Computed values

strontium magnesium platinum germanide (SrMgPtGe$_{2}$) (space group #119), +2.25% biaxial strain parallel to (001), zero out-of-plane strain; PET-MAD-S 1.6 (machine-learned potential); E(ε) − E(0) 9.589 meV atom⁻¹; mean in-plane stress σ$_{∥}$ (positive = tensile) 3.229 GPa
Ba-Zr-Cu compound BaZrCu (space group #129), constrained to the BaZrPt lattice; HISS+SOC; calculated band gap E$_{g}$ 0.00 eV
trigonal BiGaWO₆ (space group P312); r2SCAN+D3(BJ); volume per atom 12.6 Å³/atom
titanium rhodium arsenide (TiRhAs) (space group #216); GGA-PBEsol; lowest zone-center optical phonon frequency (negative if imaginary) 222.2 1/cm; mean high-frequency relative permittivity 18.53; isotropically averaged refractive index n(λ → ∞) 4.304; extraordinary minus ordinary refractive index 0.000
zirconium tantalum vanadium nitride (Zr$_{2}$TaVN$_{4}$) (space group #156); GGA-PBEsol; electron-phonon resistivity at 300 K 65.2 μΩ·cm
Mg-Y-Pd compound Mg$_{2}$YPd$_{3}$ (space group #123); HSE; stiffness matrix element C33 107.1 GPa; stiffness matrix element C44 37.99 GPa; Poisson's ratio (Hill) 0.374; longitudinal sound velocity v$_{l}$ (polycrystalline) 4.191 km/s; transverse acoustic velocity v$_{T}$ in polycrystalline form 1.877 km/s; Debye temperature from elastic constants 241.2 K
NbTaTi$_{2}$Ge$_{4}$As$_{4}$ (space group #107); HSEsol; calculated band gap E$_{g}$ 0.00 eV
moissanite-6H (silicon carbide); LDA (VWN); calculated lowest direct bandgap 3.086 eV; vs experimental value: SiC (cubic, F-43m): smallest direct gap = 6.0 eV (300 K)
lead tin selenide (PbSn$_{3}$Se$_{4}$) (space group #65); LDA; volume per atom 26.2 Å³/atom
cubic gallium nitride, -2.4% biaxial strain parallel to (001), zero out-of-plane strain; WC; E(ε) − E(0) 20.85 meV atom⁻¹; mean in-plane stress σ$_{∥}$ (positive = tensile) -11.76 GPa
scandium gallium nitride (Sc$_{3}$GaN$_{4}$) (space group #65), -1.5% biaxial strain parallel to (010), zero out-of-plane strain; GGA-PBEsol (remark: without LO-TO splitting); top zone-centre optical mode 693 1/cm
PdNiO2 (space group R-3m), +0.5% biaxial strain in the (0001) plane; r²SCAN; ε$_{zz}$ (z normal to the (0001) plane) -0.271 %
hafnium titanium telluride (HfTi$_{2}$Te$_{6}$) (space group #162), (0001) in-plane biaxial strain of -1%; r2SCAN+D3(BJ); ε$_{zz}$ (z normal to the (0001) plane) 0.685 %
Ca-Zn-Sn compound CaZnSn (space group #186), under 1.5 GPa; HSE; volume per atom 23.3 Å³/atom; vs experimental value: CaZnSn (P63mc) at ambient pressure: volume = 23.86 Å³/atom (diffraction)
lithium magnesium phosphide (LiMgP) (space group #186); GGA-PBEsol; Debye temperature from elastic constants 497.6 K
Rb3CdH5 (space group I4/mcm), +0.8% biaxial strain in the (001) plane; revM06; calculated band gap E$_{g}$ 5.66 eV
cadmium mercury telluride (CdHg$_{3}$Te$_{4}$) (space group #160), under 1.5 GPa; r²SCAN; unit-cell parameter a 4.597 Å; c lattice constant 44.94 Å; calculated density 7.419 g/cm3; average nearest-neighbor distance ⟨d$_{NN}$⟩ 2.811 Å; shortest Cd–neighbor distance in the first coordination shell 2.807 Å; longest Cd bond length in the first coordination shell 2.810 Å
Mg4TaNbN6 (space group Cm), at 7.5 GPa; r²SCAN; static dielectric constant κ 27.2
Pd-Tl compound Pd$_{2}$Tl$_{3}$ (space group #164); LDA; average DOS within approximately ±0.2 eV of the Fermi level 0.278 states/eV per atom
Ta-Ir-Cu compound TaIrCu (space group #44); r²SCAN; lowest zone-center optical phonon frequency (negative if imaginary) 110.9 1/cm
tin indium oxide (Sn$_{3}$InO) (space group #221), (001) in-plane biaxial strain of +1%; SevenNet-l3i5 (machine-learned potential) (remark: without LO-TO splitting); top zone-centre optical mode 85 1/cm
SrLiSi (space group P63/mmc); HISS; calculated band gap E$_{g}$ 0.00 eV
hafnium tin carbide (Hf$_{3}$SnC) (space group #221); LAK; volume per atom 18.7 Å³/atom
SrCdO₂ (space group P4/mmm), on the lattice of SrCaO2; HSE; average nearest-neighbor distance ⟨d$_{NN}$⟩ 2.495 Å; mean distance between the cadmium site and the 6 closest atoms 2.497 Å